When a Cr-on-Mo substitution (site 1 of 3) in Mo3SnS7Te in P3m1, No. 156 (1 in every 9 substituted) is calculated with r2SCAN+rVV10, the density of states within about 0.4 eV of the Fermi level is 0.120 states/eV per atom, the net spin moment of the cell is 0.021 μB and the largest spin moment on one atom is 1.891 μB. We ran PBEsol on a Ni-on-Pt substitution in FeSi-type PtAl (1 in every 32 substituted) (remark: doubtful) and found that its density of states within about 0.4 eV of the Fermi level is 0.204 states/eV per atom. We ran rVV10 on an Y-on-Mo substitution in 2H-molybdenum(IV) selenide (1 in every 8 substituted) and found that its substitution energy is 0.28 eV. When a Cr-on-Ge substitution in germanium(IV) selenide in I-42d, No. 122 (1 in every 10 substituted) is calculated with r2SCAN, the lattice constant a is 5.911 Å, the lattice constant c is 9.610 Å, the mean distance from the doped site to its 4 nearest neighbours is 2.322 Å and the change in volume per atom is -0.798 %. We ran vdW-DF-cx on a Tl-on-Al substitution in MnAl12 in Im-3, No. 204 (dopant: Tl, 8.33%) and found that its density of states within about 0.4 eV of the Fermi level is 0.325 states/eV per atom. We ran HSE06 on Nb3ON2 in P4/mmm, No. 123 and found that its calculated band gap is 0.00 eV. When a neutral H interstitial defect in Hf2ZrCo4Si4 in Immm, No. 71 (simulation box of 33 atoms) is calculated with r2SCAN, the density of states within about 0.4 eV of the Fermi level is 0.586 states/eV per atom. When the V8Ru(101) surface in I4/mmm, No. 139 (thickness t = 5.6 Å) is calculated with WC (remark: doubtful: it includes the strain energy of another functional's geometry), the surface energy is 3.12 J/m2. When a sheet of ordered W0.5Mo0.5SeTe in Cm, No. 8 (1 layer thick) is calculated with optB88-vdW, the electron affinity is 3.83 eV. When the LaAuSn(110) surface in F-43m, No. 216 (thickness t = 9.7 Å) is calculated with PBEsol, the work function is 3.32 eV. We ran r2SCAN on the (110) surface of FeRhPdZn in F-43m (4.2 Å film) and found that its surface energy is 1.75 J/m2. When a Sn-on-Ga substitution (site 5 of 5) in Ga5Al2Sb7 in Cm, No. 8 (1 in every 15 substituted) is calculated with PBEsol (remark: doubtful), the substitution energy is 0.73 eV. We ran LDA on the IrCoGe2(110) surface in Fm-3m, No. 225 (thickness t = 8.5 Å) and found that its density of states within about 0.2 eV of the Fermi level is 0.710 states/eV per atom and its largest spin moment on one atom is 0.343 μB. When Co8In in I4/mmm, No. 139 is calculated with HSE06 (remark: doubtful: it includes the strain energy of another functional's geometry), the formation energy is 0.00 eV/atom. We ran HSE06 on Tl5Br4I in I4/mmm and found that its calculated smallest direct gap is 2.462 eV. We ran HISS+SOC on the ScPtNiGa(10-10) surface in P63mc, No. 186 (thickness t = 10.8 Å) (remark: doubtful: it includes the strain energy of another functional's geometry) and found that its surface energy is 2.06 J/m2. We ran PBEsol on the (100) surface of Ti4MoN4 in I4/m (9.9 Å film) and found that its work function is 3.10 eV. When a (001) film of Ba3Ag2Sn2 (film thickness ~8 Å, plane indexed on the ordered lattice) is calculated with HSE06, the calculated band gap is 0.00 eV. We ran MS-PBEl on the Co3AgCu3(11-20) surface in R3m, No. 160 (thickness t = 6.4 Å) (remark: doubtful) and found that its spin polarisation near the Fermi level is -36.96 %. We ran r2SCAN on a Li-on-Cr substitution in rock-salt chromium(III) nitride (1 in every 16 substituted) (remark: not the ground state) and found that its density of states within about 0.4 eV of the Fermi level is 0.486 states/eV per atom, its spin polarisation near the Fermi level is 84.74 %, its net spin moment of the cell is 42.15 μB and its largest spin moment on one atom is 2.547 μB. We ran HSE06 on the Au2SnSb(11-20) surface in R3m, No. 160 (thickness t = 6.2 Å) and found that its density of states within about 0.2 eV of the Fermi level is 0.388 states/eV per atom. When the Rb2MgHF3(100) surface in Immm, No. 71 (thickness t = 6.1 Å) is calculated with HSE06, the distance between the film's outermost nuclei is 4.106 Å and the shortest distance between two atoms is 1.898 Å. When the Co2Cu5(100) surface in Immm, No. 71 (thickness t = 3.7 Å) is calculated with PBEsol, the magnetic moment is 0.53 μB/atom. When dilead trioxide in Pnma, No. 62 is calculated with PBEsol, the volume is 14.9 Å³/atom. When Pb2O3 (P21/c) is measured, the volume is 15.28 Å³/atom (diffraction). We ran HISS on a Ga-on-Zn substitution in ZnMn2Te4 in I41/amd, No. 141 (1 in every 4 substituted) and found that its net spin moment of the cell is 33 μB and its largest spin moment on one atom is 4.527 μB. When the neutral Ta self-interstitial in YTaGe in I4/mmm, No. 139 (simulation box of 30 atoms) is calculated with r2SCAN, the largest shift of a host atom is 1.877 Å. We ran MS-PBEl on HfWS2Te2 in Cm, No. 8 and found that its density of states within about 0.4 eV of the Fermi level is 0.397 states/eV per atom. We ran r2SCAN+SOC on the Ca2LaIr(010) surface in Pnma, No. 62 (thickness t = 14.4 Å) and found that its surface energy is 0.58 J/m2. When a Zn-on-Mg substitution (next to 4 Hf and 8 In) in Mg3HfIn4 in C2/m, No. 12 (1 in every 12 substituted) is calculated with HSE06, the density of states within about 0.4 eV of the Fermi level is 0.395 states/eV per atom. When a Ti-on-Mo substitution (site 1 of 5) in TaWMo5 in I4mm, No. 107 (1 in every 25 substituted) is calculated with r2SCAN, the lattice constant a is 3.170 Å, the lattice constant c is 22.25 Å, the mean distance from the doped site to its 8 nearest neighbours is 2.766 Å and the change in volume per atom is 0.003 %. When Hf substituting for Ti (3-fold site) in Ti2WC2 in R3m (1 in 14) is calculated with r2SCAN+SOC (remark: doubtful: it includes the strain energy of another functional's geometry), the substitution energy is 0.22 eV. We ran LDA on a neutral In vacancy (site 1 of 3) in In6AlPAs6 in Imm2 (28-atom cell) and found that its calculated gap between filled and empty levels is 0.000 eV.